Li2BaMg2Ge2 (R-3m): theory against experiment

Volume. Experiment gives 22.88 Å³/atom (298 K, diffraction). Calculations give 22.62 Å³/atom with rev-vdW-DF2, 22.3 Å³/atom with PET-OMAD-S (machine-learned potential), 22.58 Å³/atom with r2SCAN+rVV10, 22.27 Å³/atom with DFT-PBEsol, 23.06 Å³/atom with DFT-PBE, 22.8 Å³/atom with DFT-HSE06, 22.1 Å³/atom with SOGGA, 22.81 Å³/atom with DFT-r2SCAN and 21.59 Å³/atom with DFT (LDA).

Lattice constant c. In the lab it is 26.14 Å (298 K, diffraction). Calculations give 25.93 Å with DFT-PBEsol.

Lattice constant a. Experiment gives 4.607 Å (298 K, diffraction). Calculations give 4.563 Å with DFT-PBEsol.